crystal; space group; case; method; remark; result; observed
tetragonal GaAlZnSe₄; I4̄; -; PBE; -; "hole conductivity effective mass (directional harmonic mean) 0.368 m_0; Voigt–Reuss–Hill shear modulus 23.77 GPa; polycrystalline Young's modulus (Hill) 58.83 GPa; elastic constant C11 55.74 GPa; elastic constant C12 25.16 GPa; elastic constant C13 28.58 GPa"; -
CuAu-ordered Ga₂PAs; -; neutral P vacancy (VP), 32-atom cell; LDA; -; "average outward displacement of the defect's nearest neighbors -0.225 Å; maximum displacement of a host atom from its unrelaxed position 0.247 Å"; -
MoTe₂; -; Te-site As (AsTe) in a sheet, 4.17% As; PBEsol; doubtful; electron work function 5.04 eV; -
(010)-oriented orthorhombic VTiSi₄ surface; Amm2; 5.2 Å film; PBE; -; electron work function 4.51 eV; -
(112̄0)-oriented CuPt-ordered GaInSb₂ surface; -; 9.1 Å film; PBE; -; electron affinity χ 3.95 eV; -
(112̄0)-oriented hexagonal Ca₂SbBr surface; P6̄m2; 7.9 Å film; HSE06@PBE; -; theoretical direct band gap 2.006 eV; -
tetragonal SnPbO₂; P4mm; freestanding sheet, 1 layer; rev-vdW-DF2; doubtful; ionisation energy 5.81 eV; -
MgCdTe2; R3m; (11-20) surface, 11.6 Å film; r²SCAN+rVV10; doubtful: it includes the strain energy of another functional's geometry; surface energy σ 0.41 J/m2; -
Sc2Au2SnGe; P-4m2; -; PBEsol; -; ΔH_f -0.78 eV atom⁻¹; -
(100)-oriented monoclinic SnZnO₃ surface; C2/m; 12.6 Å film; RPBE; doubtful: it includes the strain energy of another functional's geometry; surface energy σ 0.46 J/m2; -
cubic MoFe; Pm3̄m; -; rSCAN; -; magnetization M 1.07 μB per atom; -
orthorhombic tridymite (SiO₂); C222₁; -; PBE+D3(BJ); doubtful: it includes the strain energy of another functional's geometry; ΔH_f -2.69 eV atom⁻¹; SiO2 (phase not stated): formation enthalpy = -910.9 kJ/mol, or -3.147 eV/atom (298.15 K, solid)
(112̄0)-oriented trigonal HgCdSe₂ surface; P3m1; 4.3 Å film; PBEsol; -; surface energy σ 0.21 J/m2; -
monoclinic Sn₂SSe₃; P2/m; S-site Cl (ClS), 1 in 4; LDA; doubtful: it includes the strain energy of another functional's geometry; substitution energy E_sub -0.84 eV; -
monoclinic CaGeSi; Cm; Si-site Ga (GaSi), 1 in 12; PBE; -; substitution energy E_sub -0.10 eV; -
hexagonal La2O3; P-3m1; neutral O vacancy (6-fold site), 30-atom cell; PBEsol; -; "average outward displacement of the defect's nearest neighbors 0.070 Å; maximum displacement of a host atom from its unrelaxed position 0.070 Å"; -
rhombohedral PbCdSSe; R3m; neutral antisite S on the Pb sublattice (SPb), 28-atom cell, from the pure elements; SevenNet-0 (machine-learned potential); -; ΔE_f 1.72 eV; -
beta-Sn3N4; P63/m; -; PET-MAD-S 1.6 (machine-learned potential); -; "Voigt–Reuss–Hill shear modulus 33.76 GPa; polycrystalline Young's modulus (Hill) 92.27 GPa; elastic constant C11 149.6 GPa; elastic constant C12 104.6 GPa; elastic constant C13 71.06 GPa; elastic constant C33 256.9 GPa"; Sn3N4 (γ, spinel, Fd-3m): shear modulus = 64 GPa (nanoindentation)
(010)-oriented monoclinic ZnCdBe₂Te₃Se surface; Cm; 8.2 Å film; HSE06@PBE; -; theoretical band gap 2.94 eV; -
rhombohedral AlGaPSb; R3m; -; PBEsol; -; ΔH_f -0.18 eV atom⁻¹; -
GaAl5As6; Pmm2; -; PBE; -; volume per atom 23.6 Å³ per atom; -
WMoS4; -; Cl substituting for S (next to 1 Mo and 2 W) in a sheet, 1 in 24; PBE; -; "theoretical largest spacing between adjacent energy levels near the Fermi level 1.710 eV; theoretical HOMO-LUMO gap 0.000 eV"; -
PtCoO2; R-3m; neutral Pt-on-Co antisite, 28-atom cell, from the pure elements; PBE; -; ΔE_f 3.23 eV; -
rock-salt CdS; Fm-3m; -; PBEsol; -; volume per atom 19.8 Å³ per atom; CdS (F-43m): volume = 24.81 Å³/atom (diffraction)
Hf2TaC3; Immm; -; PBE; -; average distance between Hf and its 6 nearest neighbours 2.302 Å; -
C15 Cr₂Nb; -; -; PBE; doubtful; DOS near E_F (about ±0.4 eV) 1.009 states/eV per atom; -
orthorhombic Al₄GaP₅; Imm2; neutral Ga interstitial (Gaᵢ), 30-atom cell, from the pure elements; PBEsol+D3; doubtful: it includes the strain energy of another functional's geometry; ΔE_f 3.07 eV; -
orthorhombic V₃HfSi₄Ge₄; C222; -; LAK; doubtful: it includes the strain energy of another functional's geometry; ΔH_f -0.12 eV atom⁻¹; -
rock salt RbH; -; -; HSE06@PBE; -; theoretical band gap 3.87 eV; band gap = 4.91 eV (powder, optical transmission)
orthorhombic LaSO; Cmce; -; PBEsol; -; volume per atom 18.8 Å³ per atom; volume = 19.43 Å³/atom (diffraction)
monoclinic PdPt₂IrSi₄; Pm; neutral Si vacancy (VSi) (site 1 of 4), 32-atom cell, from the pure elements; PET-OMat-S (machine-learned potential); -; ΔE_f 1.46 eV; -
fluorite-type SrF₂; -; neutral Sr vacancy (VSr), 24-atom cell, F-rich; SevenNet-0 (machine-learned potential); -; ΔE_f 2.02 eV; -